Calculated properties

DFT-LDA predicts that ZrPd₅ in Cmmm, #65 has a volume of 15.0 Å^3/atom.

HSE06+D3 gives Ca₂Al₂Se₅ in P3̄m1, #164 (under biaxial strain of +1.5% in the (0001) plane) a volume of 26.5 Å^3/atom.

DFT (PBEsol) gives Hf₃ZrO₈ in P4̄m2, #115 (under biaxial strain of -1.5% in the (100) plane) a volume of 10.8 Å^3/atom.

MACE-MPA-0 (machine-learned potential) predicts that BaSrPtO3 in C2/m has a volume of 16.9 Å^3/atom.

AM05 predicts that SrNb₂Ir₂ in I4/mmm, #139 has a volume of 20.8 Å^3/atom.

r2SCAN meta-GGA gives Z-phase TaCrN in P4/nmm (-0.5% biaxial strain in the (100) plane) a volume of 11.0 Å^3/atom.

DFT (PBEsol) gives TaV₂MoO₆ in R3, #146 (under an applied pressure of 2.5 GPa) (remark: doubtful: it relaxed to a cell whose proportions differ from the given one's by over 8%) a volume of 10.3 Å^3/atom.

HSE06 hybrid DFT gives Ti₂WIn in P4/mmm, #123 (uniaxially strained by +2% along [110]) a volume of 17.4 Å^3/atom.

HSE06 hybrid DFT gives YHfNb₂Ge₂ in P4mm, #99 a volume of 19.6 Å^3/atom.

DFT (PBEsol) predicts that Li₃As in P6₃/mmc, #194 has a volume of 15.7 Å^3/atom. In experiments on it, the volume is 16.27 Å³/atom (diffraction).

PET-MAD-S 1.6+D3(BJ) (machine-learned potential) predicts that SrCaAsBr in R3m, #160 has a volume of 30.0 Å^3/atom.

rigid-ion Morse (force field) gives Sc₄GeO₈ in C2/m, #12 a volume of 13.0 Å^3/atom.

LDA+U gives Mg₂HgZn₂Se₅ in I4̄m2, #119 (under an applied pressure of 1.5 GPa) a volume of 23.6 Å^3/atom.

HSE06+D3(BJ) predicts that Sb₂S₂Se in R3̄m, #166 has a volume of 23.9 Å^3/atom.

r2SCAN meta-GGA gives TiMo7 in P4/mmm a volume of 15.6 Å^3/atom.

mBEEF predicts that ScPtPdIn in F4̄3m, #216 (under biaxial strain of -1.2% in the (111) plane) has a volume of 17.1 Å^3/atom.

PET-OMat-S (machine-learned potential) predicts that Na2LiGaI4 in I4/mmm has a volume of 33.7 Å^3/atom.

DFT (PBEsol) gives TaSn in Cmmm, #65 a volume of 22.6 Å^3/atom.

vdW-DF-C09 gives MgZnO2 in Pmmn (at 4 GPa) a volume of 9.4 Å^3/atom.

DFT (PBEsol) gives RbCdSbCl₆ in P312, #149 a volume of 32.4 Å^3/atom.

DFT (PBEsol) predicts that cadmoselite (CdSe) has a volume of 28.1 Å^3/atom. In the lab, it shows a volume of 28.05 Å³/atom (diffraction).

r2SCAN meta-GGA gives body-centered tetragonal In (uniaxially strained by +1.6% along [110]) a volume of 26.4 Å^3/atom. In the lab, unstrained In (I4/mmm) shows a volume of 26.14 Å³/atom (diffraction).

MACE-MPA-0 (machine-learned potential) gives ideal beta-cristobalite GaPO₄ a volume of 19.2 Å^3/atom. Experimentally, GaPO4 (P3121) has a volume of 12.74 Å³/atom (293 K, diffraction).

r²SCAN+D4 gives BaSiO₃ in R3̄m, #166 (uniaxially strained by -4.5% along [11̄00]) a volume of 11.5 Å^3/atom.

r2SCAN meta-GGA predicts that BaSr₅Se₃Te₃ in Cm, #8 has a volume of 35.2 Å^3/atom.

optB88-vdW gives HfNbSi₂C₄ in P3m1, #156 (under biaxial strain of -0.75% in the (0001) plane) a volume of 12.7 Å^3/atom.

PET-OMat-S (machine-learned potential) gives IrAg₇ in Fm3̄m, #225 a volume of 17.2 Å^3/atom.

TM predicts that NaScRuH₆ in F4̄3m, #216 has a volume of 8.3 Å^3/atom.

r²SCAN+D4 predicts that Sr2Au4ZnAgAl4 in C2/m has a volume of 20.7 Å^3/atom.

mBEEF predicts that GaY₄N₅ in Imm2, #44 has a volume of 16.7 Å^3/atom.

r2SCAN meta-GGA gives TiP-type ZrAs (input structure in space group P63/mmc) a volume of 20.5 Å^3/atom. In the lab, ZrAs (P63/mmc) shows a volume of 20.16 Å³/atom (diffraction).

r2SCAN meta-GGA gives BaAg2SiSe4 in I-42m a volume of 26.3 Å^3/atom.